Simulation summary

## trigonal SnZnN₂ (112̄0) (space group P31m)
r²SCAN+rVV10 results
surface energy: 1.56 J/m2

## UReB4 (space group P-6m2)
r²SCAN results
largest atomic moment: 1.32 μB
magnetisation: 0.32 T
size of the spin polarisation at Fermi level: 7 %
lead of parallel spins over the best other order: 10 meV per magnetic atom

## monoclinic GaScCuO₄ (space group P2/m)
HSE06 results
computed least direct gap: 2.93 eV

## tetragonal ZnBi₂O₄ (space group P4₂/mbc)
r²SCAN+rVV10 results
formation energy: -1.38 eV/atom

## tetragonal TiSiS (space group P4/nmm)
r²SCAN results
density: 4.02 g/cm³
energy above competing phases: 40 meV/atom
cohesive energy: 5.16 eV/atom
states at Fermi level: 0.22 per eV per atom

## trigonal Be₂Fe (space group P3m1)
r²SCAN results
remark: the magnetic order is undecided
net magnetic moment: 0.00 μB/atom
experiment: Be2Fe (P63/mmc): saturation moment per atom 0.65 μB (magnetization)

## monoclinic TaAlCaSrO₆ (space group Pc)
r²SCAN results
net magnetic moment: 0.00 μB/atom

## KYS2 (space group R-3m)
r²SCAN+rVV10 results
formation energy: -2.21 eV/atom